First-principles data

PBE0@PBE run on InGa3N4 in P63mc, [1-100]–[0001] shear strain: +1.12% finished: calculated smallest valence-to-conduction band gap at the same k-point = 2.932 eV [observed: InGa3N4 (alloy, P63mc): band gap = 2.55 eV (film, 105 nm, 295 K, optical transmission)]
PBE0@PBE run on K3Cl2Br in P-3m1 finished: calculated smallest valence-to-conduction band gap at the same k-point = 6.651 eV